Compound; Symmetry; Method; Remark; Bulk modulus B0 [GPa]; experiment
chalcopyrite zinc germanium diphosphide; -; r²SCAN; -; 84; bulk modulus 79 GPa (energy-dispersive x-ray diffraction in a diamond anvil cell)
orthorhombic InGa₂Sb₃; Cmc2₁, #36; MACE-MPA-0 (machine-learned potential); -; 46; -
stannite copper cadmium germanium sulfide; -; MACE-MPA-0 (machine-learned potential); -; 65; -
orthorhombic BaIn₂Ga; Amm2, #38; PET-OMAD-S (machine-learned potential); doubtful: the cell is unstable against strain in DFT; 38; -
rhombohedral CoPt₂Ni; R3̄m, #166; PBEsol; -; 254; -
tetragonal MgGa₂Te₄; I4̄2m, #121; PBEsol; -; 31; -
MoNbSe4; Pmma; r²SCAN+D3(BJ); -; 47; -
tetragonal Zr₄IrPt; P4/mcc, #124; PET-MAD-S 1.6 (machine-learned potential); -; 127; -
triclinic PdGaF₆; P1̄, #2; PBEsol; -; 34; -
tetragonal TaNbMoMn; P4mm, #99; PET-OMat-S (machine-learned potential); -; 217; -
V6Cr3MoAl2; I4mm; PBEsol; -; 197; -
orthorhombic BaPtGaSnGe; Aem2, #39; r²SCAN; -; 73; -
tetragonal Ti₄PdS₈; I4̄m2, #119; PBEsol; -; 78; -
Cs2ZnSbH; P21/m; PET-OMat-S (machine-learned potential); -; 13; -
monoclinic Zn₆S₅Te; C2, #5; PBEsol; -; 72; -
monoclinic NaLiMgTe₂; Cm, #8; HSE06; -; 24; -
cubic MgHfNiZn; F4̄3m, #216; PBEsol; -; 117; -
orthorhombic Sc₄Li₂Al₃Ga; Amm2, #38; PET-OMAD-S (machine-learned potential); -; 57; -
orthorhombic Pd₈CuSi₂; Immm, #71; PET-MAD-S 1.6 (machine-learned potential); -; 165; -
Ga8TeSe3S4; Cm; MACE-MPA-0+D3(BJ) (machine-learned potential); -; 37; -
tetragonal NbVO₅; P4/nmm, #129; PBEsol; -; 95; -
tetragonal FePt₄Pd₄; I4/mmm, #139; SevenNet-0 (machine-learned potential); -; 166; -
VFePtPd; I-4m2; PBEsol; doubtful; 217; -
monoclinic In₂Ga₃BAs₆; Pm, #6; PET-OMAD-S (machine-learned potential); -; 65; -
tetragonal Ba₂Pb₂TaNb₃O₁₂; I4mm, #107; MACE-MPA-0 (machine-learned potential); -; 167; -
tetragonal MgLaCu₂Al; I4̄m2, #119; PBEsol; -; 75; -
monoclinic ordered CaAs₀.₂₅P₁.₇₅; Cm, #8; MACE-MPA-0 (machine-learned potential); -; 47; -
orthorhombic Zr₃TiTa₂Ge₄; Amm2, #38; PET-OMat-S (machine-learned potential); -; 143; -
Ga4AlBAs4Sb2; Cm; r²SCAN; -; 72; -
monoclinic VZnCd₂Ga₃; C2/m, #12; HSE06; -; 88; -
monoclinic Zr₂AuAl₂; C2/m, #12; PET-OMat-S (machine-learned potential); -; 113; -
rhombohedral Hf₂PdNiSi₂; R3m, #160; MACE-MPA-0 (machine-learned potential); -; 153; -